Al4BP5 in R3m | HSE06 | computed energy gap: 1.88 eV
F6HgSi in R-3 | r²SCANh+SOC | computed energy gap: 4.77 eV
YZrO2 in P4/mmm | vdW-DF-cx | computed energy gap: 0.00 eV
LaNi2P2 in I4/mmm | BEEF-vdW | computed energy gap: 0.00 eV [expt.: band gap 0 eV (a metal, no gap)]
CoSe2Ti3Zr3 in P-62m | HSE06 | computed energy gap: 0.00 eV
MoO3 in P-421m | HSE06 | computed energy gap: 2.49 eV [expt.: MoO3 (orthorhombic alpha-MoO3, Pnma): band gap 3.2 eV]
AuClCs2 in Fm-3m | EV93 | computed energy gap: 3.59 eV
delafossite CuLaO2 in R-3m | OFR2 | computed energy gap: 2.48 eV
AgCuHfSe3 in Cmcm | HSE06 | computed energy gap: 0.98 eV
CHfMoN2Zr in Cmcm | optB88-vdW | computed energy gap: 0.00 eV
MgGeAs2 in I-42d | HSE06 | computed energy gap: 1.54 eV
ordered Cd0.25Zn0.75S0.5Se0.5 in R3m, in the unit cell of MgZn3S2Se2 | evGW@r²SCAN | computed energy gap: 2.30 eV
tetragonal BW | HISS | computed energy gap: 0.00 eV [expt.: band gap 0 eV (a metal, no gap)]
ordered AlP0.4As0.4Sb0.2 in I-4m2 | SOGGA | computed energy gap: 0.75 eV
GeP2Sr in I-42d | HSE06 | computed energy gap: 1.38 eV
AgInSSe in Cc | PBEsol (remark: doubtful: the gap is so narrow that the bands may be crossed or inverted) | computed energy gap: 0.09 eV
Br6CaTh in C2/m | r²SCAN+D3(BJ) | computed energy gap: 4.18 eV
Ba6SSe3Te2 in C2/m | r2SCAN | computed energy gap: 2.10 eV
Cs2MoOF5 in I4mm | LDA | computed energy gap: 0.84 eV
TiTaSi in P4/nmm | HISS | computed energy gap: 0.00 eV
CuLaPdY in F-43m, in the unit cell of YScPdCu | HISS | computed energy gap: 0.00 eV
MoSiZr in Fmmm | vdW-DF3-opt2 | computed energy gap: 0.00 eV
ordered Al0.5Ga0.5SbO4 in P2, (001) in-plane biaxial strain of +1% | DD-r²SCANH | computed energy gap: 4.79 eV
BaBrCaP in R3m, in the unit cell of BaCaPCl | HSE06 | computed energy gap: 1.99 eV